Computed values

formula & space group & case & theory & remark & result & measured \\
\hline
InAl₂GaS₆ & R3 & +3.6% biaxial strain in the (11-20) plane, other dimensions held & PET-MAD-S 1.6+D3(BJ) (machine-learned potential) & - & E_strained − E_unstrained 30.29 meV/atom; half-trace of the in-plane stress tensor (compression negative) 6.706 GPa & - \\
Sn₂CSi & P4̄m2 & - & BLYP & - & mean atomic volume 24 Å³ per atom & - \\
rock-salt ZrC & Fm-3m & - & PBE & - & crystallographic density Dx 6.561 g/cm3; average nearest-neighbor distance ⟨dNN⟩ 2.355 Å; lattice constant a 4.710 Å; mean distance between the zirconium site and the 6 closest atoms 2.355 Å & density = 6.63 g/cm³ (298 K), a = 4.698 Å (face-centred cubic) \\
NbNi₉In₂ & P4/mmm & - & PET-OMat-S (machine-learned potential) & - & formation energy per atom -0.2 eV atom⁻¹ & - \\
bcc Ta & - & at 6 GPa & PBEsol & - & lattice constant a 3.253 Å; crystallographic density Dx 17.46 g/cm3; average nearest-neighbor distance ⟨dNN⟩ 2.817 Å; shortest Ta–neighbor distance in the first coordination shell 2.817 Å; longest Ta–X distance (X = first-shell neighbor) 2.817 Å; relative volume variation -2.749 % & Ta (Im-3m) at ambient pressure: density = 16.654 g/cm³ (at STP); Ta (bcc, Im-3m) at ambient pressure: a = 3.3 Å (298 K) \\
SrSc₂HfO₆ & P4/mmm & - & PBE & - & computed direct band gap 1.719 eV & - \\
Pb₂HfSnO₆ & Pmm2 & on the lattice of Pb2TiSnO6 & HSE06 & - & computed bandgap energy 3.5 eV & - \\
Ag5CuIn2 & Pmm2 & +1.8% shear strain between [100] and [001] & LDA & - & computed bandgap energy 0.0 eV & - \\
VWS₂Se₂ & - & freestanding sheet, +1% uniaxial strain in its plane, at right angles to a shortest lattice vector & PBEsol & - & lateral strain ε_lat (in-plane) -0.212 % & - \\
fluorite-type SiO2 & Fm-3m & - & PW91 & - & computed direct band gap 2.072 eV & SiO2 (P42/mnm): optical gap = 8.75 eV (single crystal, 290 K, optical absorption threshold) \\
Zn₆B₂C₃O₃ & Pmm2 & - & MACE-MPA-0 (machine-learned potential) & without LO-TO splitting & highest phonon wavenumber at q = 0 (without LO–TO splitting) 1518 cm-1 & - \\
ScZnTlC₂ & P4̄m2 & at 10 GPa & PET-OMAD-S (machine-learned potential) & - & mean atomic volume 15 Å³ per atom & - \\
LiAg₅Pb₂ & Pm & - & PET-MAD-S 1.6 (machine-learned potential) & - & Hill shear modulus 16.40 GPa; Hill Young's modulus EH 45.05 GPa & - \\
ZnO & - & - & PBE+D3(BJ) & doubtful & average high-frequency dielectric constant 5.371 & electronic permittivity = 3.7 \\
Li₄BiH₄ & I4/m & - & PET-OMat-S (machine-learned potential) & doubtful: it relaxed to a cell whose proportions differ from the given one's by over 8% & lowest zone-center optical phonon frequency (negative if imaginary) -121.1 cm-1 & - \\
MoPtS₄ & P6̄m2 & +0.8% uniaxial strain along [11-20] & PBE+D3(BJ) & - & mean atomic volume 18 Å³ per atom & - \\
InFeO₃ & R3c & spins ferromagnetic & LDA & - & mean atomic volume 10 Å³ per atom & InFeO3 (P63/mmc): volume = 11.67 Å³/atom (296 K, diffraction) \\
Ag₄Bi & Ccce & at 0.5 GPa & r2SCAN & - & electronic DOS in a window of about ±0.2 eV centered on the Fermi energy 0.300 states/eV per atom & - \\
MgSnSb₂ & Ima2 & - & PBE & - & formation energy per atom -0.1 eV atom⁻¹ & - \\
PbCdSSe & P3m1 & - & r2SCAN & - & formation energy per atom -0.6 eV atom⁻¹ & - \\
Ti2Sn3O10 & P42/mnm & - & PBE & - & formation energy per atom -2.2 eV atom⁻¹ & - \\
MoSTe & - & freestanding sheet, +1.5% biaxial strain in its plane & HSE06@PBE & doubtful & electron affinity 3.1 eV & - \\
alpha-Co & - & - & LDA & without LO-TO splitting & highest phonon wavenumber at q = 0 (without LO–TO splitting) 300 cm-1 & - \\
GaB₃N₃P & P3m1 & - & optB88-vdW & - & computed bandgap energy 0.5 eV & - \\